Formula & Symmetry & Method & Remark & Energy of formation [eV/atom] & lab value \\
\hline
HfZrTiGeO8 & P2 & SevenNet-0 (machine-learned potential) & - & -2.87 & - \\
beta-Si$_3$N$_4$ & P6$_3$/m, No. 176 & GGA-PBE & doubtful & -1.01 & formation enthalpy -828 kJ/mol (powder, 298.15 K, fluorine combustion calorimetry) \\
CdZn$_2$O$_3$ & Imm2, No. 44 & GGA-PBEsol & - & -1.32 & - \\
B1 ZrN & - & optB88-vdW & doubtful: it includes the strain energy of another functional's geometry & -1.98 & formation enthalpy -87 kcal/mol (298 K) \\